| crystal | space group | theory | remark | result | measured |
|---|---|---|---|---|---|
| Rb<sub>4</sub>MgCdSn<sub>2</sub> | C2/m | hybrid DFT (HSE06) | - | calculated least direct gap 0.79 eV; calculated band gap with spin-orbit coupling 0.54 eV; calculated least direct gap with spin-orbit coupling 0.80 eV | - |
| C16H6O10V2 | I4122 | hybrid DFT (HSE06) | - | calculated least direct gap 2.12 eV | - |
| SrAuScTe3 | P21/m | r2SCAN+rVV10 | - | calculated least direct gap 0.46 eV; calculated band gap with spin-orbit coupling 0.21 eV | - |
| orthorhombic AgN3O4 | Pbca | hybrid DFT (HSE06) | - | calculated least direct gap 3.47 eV; calculated band gap with spin-orbit coupling 3.43 eV | - |
| Sr<sub>2</sub>MgReO<sub>6</sub> | C2/m | hybrid DFT (HSE06) | - | calculated least direct gap 1.26 eV | - |
| Be<sub>2</sub>GeSiAs<sub>4</sub> | I-4 | GW (G0W0 from r2SCAN) | - | calculated least direct gap 1.97 eV; quasiparticle weight at valence top 0.79; quasiparticle weight at conduction bottom 0.79; calculated band gap with spin-orbit coupling 1.45 eV; calculated least direct gap with spin-orbit coupling 1.87 eV | - |
| C14H20N2NiO8S2 | P-1 | hybrid DFT (HSE06) | - | calculated least direct gap 3.99 eV | - |
| HgNiF<sub>2</sub> | Fdd2 | r2SCAN+U | - | calculated least direct gap 1.31 eV; calculated band gap with spin-orbit coupling 1.12 eV | - |
| NdCuOSe | P4/nmm | hybrid DFT (HSE06) | 4f levels left out | calculated least direct gap 2.54 eV | - |
| RuSe2Br6 | C2/m | hybrid DFT (HSE06) | - | calculated least direct gap 2.28 eV; calculated band gap with spin-orbit coupling 1.92 eV | - |
| Fr2KAl3F12 | R-3m | hybrid DFT (HSE06) | - | calculated least direct gap 8.99 eV; calculated band gap with spin-orbit coupling 8.87 eV; calculated least direct gap with spin-orbit coupling 8.87 eV | - |
| titanite-type CaAlTaO<sub>5</sub> | - | GW (G0W0 from r2SCAN) | - | calculated least direct gap 6.48 eV; quasiparticle weight at valence top 0.77; quasiparticle weight at conduction bottom 0.82; calculated band gap with spin-orbit coupling 6.33 eV; calculated least direct gap with spin-orbit coupling 6.43 eV | - |
| TlUO<sub>3</sub>Cl | P2<sub>1</sub>/m | hybrid DFT (HSE06) | - | calculated least direct gap 3.46 eV; calculated band gap with spin-orbit coupling 3.04 eV; calculated least direct gap with spin-orbit coupling 3.06 eV | - |
| LiMn<sub>4</sub>O<sub>8</sub> | P2<sub>1</sub>2<sub>1</sub>2<sub>1</sub> | hybrid DFT (HSE06) | - | calculated least direct gap 2.64 eV | - |
| GaTaO4 | Pna21 | DFT (r2SCAN) | - | calculated least direct gap 3.87 eV; calculated band gap with spin-orbit coupling 3.72 eV | GaTaO4 (P2/c): band gap 4.61 eV (powder, diffuse reflectance) |
| Mn<sub>3</sub>NbO<sub>8</sub> | Cc | hybrid DFT (HSE06) | - | calculated least direct gap 2.35 eV | - |